| Crystal | Space group | System | Functional | Cell volume per atom [Å³ per atom] | experimental value |
|---|---|---|---|---|---|
| MoW2SiC4 | P3m1 | - | r2SCAN | 12.1 | - |
| Y2C3N6 | C2/m | uniaxial strain ∥ [010]: +2% | HSE06 | 12.9 | - |
| laitakarite (Bi4Se3) | R-3m | -2% (10-10) biaxial strain | HSE06+D3(BJ) | 28.1 | unstrained Bi4Se3 (R-3m): volume = 30.08 Å³/atom (diffraction) |
| cubic strontium stannate | Pm-3m | +3% (111) biaxial strain | BLYP+D3(BJ) | 14.6 | unstrained SrSnO3 (Pnma): volume = 13.07 Å³/atom (diffraction) |
| Cd2Pb3Se5 | R-3m | uniaxial strain ∥ [11-20]: +2% | PBEsol | 26.0 | - |
| zinc-blende InP | F-43m | - | PBEsol+D3 | 25.3 | volume = 25.41 Å³/atom (diffraction) |
| Mg2Zn3S2Te3 | R3m | - | PBEsol | 26.0 | - |
| CoRuSc4 | I422 | P = 2 GPa | r2SCAN | 18.8 | - |
| NiCo2Fe | I-4m2 | +0.8% (001) biaxial strain | PBEsol | 10.6 | - |
| Fe2MgSr3O9 | P3m1 | - | PET-OMat-S (machine-learned potential) | 12.0 | - |
| W3N | P6322 | - | PBEsol | 13.1 | - |
| ZnPd4Sr2Si3 | P-4m2 | - | SevenNet-0 (machine-learned potential) | 19.1 | - |
| Au7Pt2 | P-31m | - | r2SCAN | 17.0 | - |
| CH3N3O2Se | P-1 | - | HSE06+D3 | 12.1 | - |
| CdTi2Br4 | C2/m | - | r²SCAN+rVV10 | 27.7 | - |
| ordered Ga0.5Al0.5N | Pmm2 | - | r2SCAN | 10.9 | - |
| CsRbV2N4 | F-43m | - | r2SCAN | 17.8 | - |
| Hg2PbSTe2 | P3m1 | - | SG4 | 32.1 | - |
| IrCoV2Si2 | P-4m2 | uniaxial strain ∥ [110]: -1% | r2SCAN | 14.3 | - |
| KScHfTiO6 | F-43m | - | LDA | 12.0 | - |
| B2 RhAl | Pm-3m | -1% biaxial strain in the (110) plane | TPSS | 13.2 | - |
| SnMoS4 | Pmmn | - | LDA | 19.3 | - |
| Ga4Ru5Mn | P4/mmm | - | r2SCAN | 13.4 | - |
| AlAuNd | P-62m | - | r2SCAN | 22.3 | - |